Computed values

AlLiN4W2 (space group Pnnm, no. 58) by r2SCAN meta-GGA => volume 9 Å³/atom
As2S2Se (space group P2_1/c, no. 14) by r²SCAN+rVV10 => volume 24 Å³/atom
N4SiTa3 (space group Pm-3m, no. 221) by r2SCAN meta-GGA => volume 11 Å³/atom
lithium peroxide (Li2O2) (space group C2/m, no. 12) by r2SCAN meta-GGA => volume 9 Å³/atom [measured: Li2O2 (P63/mmc): volume = 8.37 Å³/atom (diffraction)]
B2CsHfO9RbW (space group C2, no. 5) by r2SCAN meta-GGA => volume 18 Å³/atom
Bi12O20Sn (space group I23, no. 197) by HSE06 hybrid DFT => volume 16 Å³/atom
FeMnSi2 (space group P2_1, no. 4) by r2SCAN meta-GGA => volume 11 Å³/atom
Zn4P6N12S (space group I-43m) by r2SCAN meta-GGA => volume 12 Å³/atom